At the HSE06 hybrid DFT level, ordered In0.8Al0.2N in Imm2 shows an atomic volume of 14.3 A^3/atom.
According to MS-PBEl, B8 baria has an atomic volume of 20.9 A^3/atom.
At the rVV10 level, Ga4Te3Se in P3m1 shows an atomic volume of 30.2 A^3/atom.
At the r2SCAN meta-GGA level, MgAu5Al in P4/mmm shows an atomic volume of 17.8 A^3/atom.
At the DFT-LDA level, CsNa2As in R3m shows an atomic volume of 33.9 A^3/atom.
According to r2SCAN meta-GGA, kesterite Li2CuPS4 has an atomic volume of 18.6 A^3/atom.
According to r2SCAN meta-GGA, BaTiP2O8 in P-3m1 has an atomic volume of 14.1 A^3/atom.
At the SCAN level, K2CdSiTe4 in I-42m shows an atomic volume of 33.1 A^3/atom.
According to HSE12s, Ti3ZnAl2 in P4/mmm has an atomic volume of 15.9 A^3/atom.
At the HISS level, rock-salt CdS in Fm-3m (+1% biaxial strain in the (110) plane) shows an atomic volume of 20.3 A^3/atom. Measurements on unstrained CdS (F-43m) find a volume of 24.81 Å³/atom (diffraction).
According to HSEsol, CuHg2GaS4 in I-42m has an atomic volume of 21.5 A^3/atom.
At the HSE06 hybrid DFT level, NiLa3O in Pm-3m shows an atomic volume of 24.3 A^3/atom.
At the DFT (PBEsol) level, FrAgF5 in C2/m (+1% biaxial strain in the (010) plane) shows an atomic volume of 18.9 A^3/atom.
At the r2SCAN+rVV10 level, HgMg3Se3Te in P3m1 shows an atomic volume of 28.2 A^3/atom.
According to DFT (PBEsol), Ba2YZrO6 in C2/m (+2.4% biaxial strain in the (001) plane) has an atomic volume of 15.9 A^3/atom.
At the PET-OMat-S (machine-learned potential) level, Sr2Zn3O5 in Immm shows an atomic volume of 13.4 A^3/atom.
At the GAM level, RbK3S2 in P-4m2 shows an atomic volume of 36.3 A^3/atom.
At the HSE06 hybrid DFT level, Ir2In2B in Immm (at 3 GPa) shows an atomic volume of 15.5 A^3/atom.
At the PET-OMat-S (machine-learned potential) level, Fe4Al3 in I4/mmm shows an atomic volume of 12.5 A^3/atom.
According to DFT (PBEsol), Y3Ir2Au in P4/mmm has an atomic volume of 20.4 A^3/atom.
According to CAM-B3LYP, Na4H2O2BrCl in Pm has an atomic volume of 16.1 A^3/atom.
According to rSCAN, ScAlN2 in Pmmn (-1.5% uniaxial strain along [100]) has an atomic volume of 9.8 A^3/atom.
According to DFT (PBEsol), HgF2 in Fm-3m has an atomic volume of 14.2 A^3/atom. As measured, HgF2 (Fm-3m) has a volume of 14.17 Å³/atom (diffraction).
At the MACE-MPA-0 (machine-learned potential) level, SrRu2S4O2 in C2 (remark: doubtful: it relaxed to a cell whose proportions differ from the given one's by over 8%) shows an atomic volume of 19.2 A^3/atom.
According to HSE06 hybrid DFT, Ge4Si3C in P3m1 has an atomic volume of 19.0 A^3/atom.
According to SevenNet-0 (machine-learned potential), V2NbFe in Fm-3m has an atomic volume of 13.5 A^3/atom.
At the DFT (PBEsol) level, ZnGa2GeN4 in Pmm2 shows an atomic volume of 11.4 A^3/atom.
At the mBEEF level, BaCa3Pd in Pm-3m shows an atomic volume of 40.3 A^3/atom.
According to DFT (PBEsol), Rh2Cu3 in C2/m has an atomic volume of 12.4 A^3/atom.
At the rVV10 level, CrSeTe in P3m1 shows an atomic volume of 23.9 A^3/atom.
According to MACE-MPA-0 (machine-learned potential), AgGaSeTe in Cc has an atomic volume of 28.7 A^3/atom.
According to SevenNet-l3i5 (machine-learned potential), zinc-blende Si0.5Ge0.5 has an atomic volume of 21.9 A^3/atom.